First-principles data

alpha-gallium mononitride by r2SCAN → average volume per atom 11.4 Å3/atom [experiment: volume = 11.52 Å³/atom (diffraction)]
Mn5Co4Ni [No. 123] by PBEsol → average volume per atom 11.3 Å3/atom
Sr2ZrRuO6 [No. 87] by PBE → average volume per atom 13.3 Å3/atom
lead hafnium oxide (PbHfO3) [No. 87] by MACE-MPA-0 (machine-learned potential) → average volume per atom 17.7 Å3/atom [experiment: PbHfO3 (Pbam): volume = 14.12 Å³/atom (diffraction)]
body-centered cubic strontium by PET-MAD-S 1.6 (machine-learned potential) → average volume per atom 55.7 Å3/atom [experiment: Sr (Fm-3m): volume = 56.32 Å³/atom (diffraction)]
gamma-trisilicon tetranitride by PET-OMAD-S (machine-learned potential) → average volume per atom 8.3 Å3/atom [experiment: Si3N4 (P63/m): volume = 10.39 Å³/atom (150 K, diffraction)]
ordered In0.5Al0.5N [No. 156], +1% (10-10) biaxial strain by PBEsol → average volume per atom 13.1 Å3/atom
rocksalt lanthanum monoselenide by PBEsol → average volume per atom 27.3 Å3/atom [experiment: volume = 27.60 Å³/atom (diffraction)]
CdPbSe2 [No. 166] by PBEsol → average volume per atom 25.3 Å3/atom
TiNb3Si2C6 [No. 156] by PBE → average volume per atom 12.8 Å3/atom
Ag2Li4BiSb [No. 129] by LDA → average volume per atom 16.9 Å3/atom
rocksalt sodium iodide by MACE-MPA-0 (machine-learned potential) → average volume per atom 34.9 Å3/atom [experiment: volume = 33.90 Å³/atom (diffraction)]
Sr4ZrTi3O12 [No. 47], under 2 GPa pressure by PET-MAD-S 1.6 (machine-learned potential) → average volume per atom 12.4 Å3/atom
InBNSb [No. 8] by PBE+D3(BJ) → average volume per atom 18.2 Å3/atom
MgSnZn2O4 [No. 111], uniaxial [001] strain of -0.8% by PBE → average volume per atom 14.0 Å3/atom
TiFe [No. 221], under 2 GPa pressure by PBE → average volume per atom 12.8 Å3/atom [experiment: TiFe (Pm-3m) at ambient pressure: volume = 13.18 Å³/atom (diffraction)]
WSSe [P-3m1] by PBE+D3(BJ) → average volume per atom 18.6 Å3/atom
Lu6Co2In [No. 71] by PBE → average volume per atom 23.4 Å3/atom
rhombohedral nickel(III) fluoride [No. 167] by PET-OMat-S (machine-learned potential) → average volume per atom 11.7 Å3/atom
BaSrHfTiO6 [No. 47], -2% (100) biaxial strain by PBEsol → average volume per atom 12.7 Å3/atom
Fe2Si3 [No. 116], +2.25% (001) biaxial strain by PBEsol → average volume per atom 12.0 Å3/atom
Al5P2As2Sb [No. 119] by PBE → average volume per atom 23.7 Å3/atom
LuIn2Ga [No. 123], uniaxial [100] strain of +1.6% by SevenNet-0 (machine-learned potential) → average volume per atom 22.8 Å3/atom
SnSi2CGe2 [No. 119] by PBEsol → average volume per atom 18.9 Å3/atom